- Ti3CN2 (P-3m1): r2SCAN (remark: without LO-TO splitting) highest Γ-point phonon frequency 659 cm^-1
- Mg2CdZn3O6 (P3m1), +2.4% biaxial strain in the (11-20) plane, other dimensions held: HSE03 theoretical E_gap 2.46 eV
- Pb3STe2 (Cmmm): PET-OMat-S (machine-learned potential) volume 32.9 Å³/atom
- Co6PtNi (P-6m2): BLYP (remark: doubtful: it includes the strain energy of another functional's geometry) ΔHf 0.03 eV per atom
- Pt2Si3 (P63/mmc): revPBE+SOC DOS within ~0.2 eV of EF 0.305 states/eV per atom
- SnSb (P6/mmm), at 6 GPa: LDA volume 24.7 Å³/atom [experimental value: SnSb (Fm-3m) at ambient pressure: volume = 28.79 Å³/atom (diffraction)]
- LiAsSe2 (C2/m): HSE06@PBE theoretical E_gap 0.71 eV [experimental value: LiAsSe2 (Cc): band gap = 1.06 eV (powder)]
- AlN (P63/mmc): PBEsol frequency of the lowest Γ-point optical mode (negative values denote imaginary frequencies) 196.9 cm^-1
- CSi5 (P3m1): LDA volume 16.4 Å³/atom
- CsLiH4SO5 (Cm): PBEsol+D3(BJ) (remark: doubtful: it includes the strain energy of another functional's geometry) ΔHf -1.57 eV per atom
- Hf4SiN3 (P63/mmc): PBEsol density 12.62 g cm⁻³, mean distance to the closest neighbouring atom 2.298 Å, lattice parameter a 3.179 Å, unit-cell parameter c 23.58 Å, mean distance d_avg of the 12 nearest atoms from the Si site 2.963 Å
- IrCuAl (P3m1), under 9 GPa pressure: LAK volume 13.3 Å³/atom
- BeBr2 (Ibam): MACE-MPA-0+D3(BJ) (machine-learned potential) volume 26.8 Å³/atom [experimental value: volume = 26.77 Å³/atom (diffraction)]
- HfZr4N5 (I4/m): PET-OMat-S (machine-learned potential) second-order elastic constant C44 102.5 GPa, ν_VRH 0.270, polycrystalline longitudinal sound velocity 6.994 km s⁻¹, vt (polycrystal) 3.923 km s⁻¹, Debye temperature from elastic constants 567.2 K
- SnSi7 (P-43m), biaxial ε∥ = -1%, (001) plane: PBE volume 21.9 Å³/atom
- InScAsI (P-6m2), under 3 GPa pressure: rev-vdW-DF2 volume 28.3 Å³/atom